DFT results

Q: What does r2SCAN meta-GGA give for Ba3Ir(CN)3 [P63/m]?
A: The rigidity modulus is 22 GPa and the modulus of elasticity is 58 GPa.

Q: What does HSE06 hybrid DFT give for Cs2MgFe(CN)6 [Fm-3m]?
A: The calculated E_gap is 5.8 eV.

Q: What does r2SCAN meta-GGA give for Mo32C15F [P2] (no spin)?
A: The V/N is 13 Å³/atom.

Task: estimate the HSE06 hybrid DFT result for M-type LuTaO4 [C2/c].
Answer: calculated smallest direct band-gap energy Eg,dir 5.90 eV

Task: estimate the r²SCAN+rVV10 result for a wurtzite GaN(10-10) slab.
Answer: ionization energy (IE) calculated with a semilocal XC functional 6.02 eV and electron affinity (semilocal DFT) 3.66 eV
As measured, the (10-10) surface of GaN (P63mc) has an electron affinity of 4.06 eV ((10-10) face, scanning tunnelling spectroscopy in vacuum). As measured, GaN (P63mc) has an ionisation energy of 7.5 eV (p-type; sum of electron affinity and band gap).

Task: estimate the r2SCAN meta-GGA result for Al7ZrTi8N16 [P-1].
Answer: rigidity modulus 196 GPa and modulus of elasticity 475 GPa

Task: estimate the DD-r²SCANH with spin-orbit coupling result for K2PbCl4 [Pbam].
Answer: calculated E_gap 5.3 eV

Q: What does r2SCAN meta-GGA give for a NdPtAl3(110) slab [I4mm]?
A: The WF is 3.9 eV.

Q: What does r2SCAN meta-GGA give for a Ni interstitial defect in Bi2Mg4O9 [P-3c1]?
A: The volume change on inserting one Ni atom is 13.2 Å3 and the change in the cell's net magnetic moment due to a single nickel interstitial is 3.94 μB.

Q: What does r2SCAN meta-GGA give for Ca3Ru2O7 [I4/mmm] (remark: the magnetic order is undecided)?
A: The largest local moment is 1.11 μB, the μ0M is 0.32 T, the spin polarization ratio at the Fermi energy (absolute value) is 86 % and the FM stabilisation energy against the most favourable competing order is 0.0 meV per magnetic atom.
As measured, Ca3Ru2O7 (orthorhombic bilayer Ruddlesden-Popper, Cmc21) has an ordered moment of 1.95 μB (single crystal, for Ru, vibrating sample magnetometry).

Q: What does r²SCAN+rVV10 give for Bi2Se [P-3m1]?
A: The B0 is 37 GPa.

Task: estimate the r²SCAN+rVV10 result for Pt3Ge4IrSe4 [P1].
Answer: B0 143 GPa

Task: estimate the r2SCAN meta-GGA result for Zr2RhCu [P2_1/m].
Answer: magnetization M 0.0 μB/atom

Q: What does RPBE give for a CuTeSe(210) slab [P2_13]?
A: The surface energy σ is 0.1 J/m².

Q: What does r²SCAN+rVV10 give for HoInS2 [R-3m]?
A: The density ρ is 5.73 g/cm^3 and the ΔE vs. competing phases is 65 meV per atom.

Q: What does r²SCAN+rVV10 give for Ag18Bi5PtSe18 [P1]?
A: The V/N is 23 Å³/atom.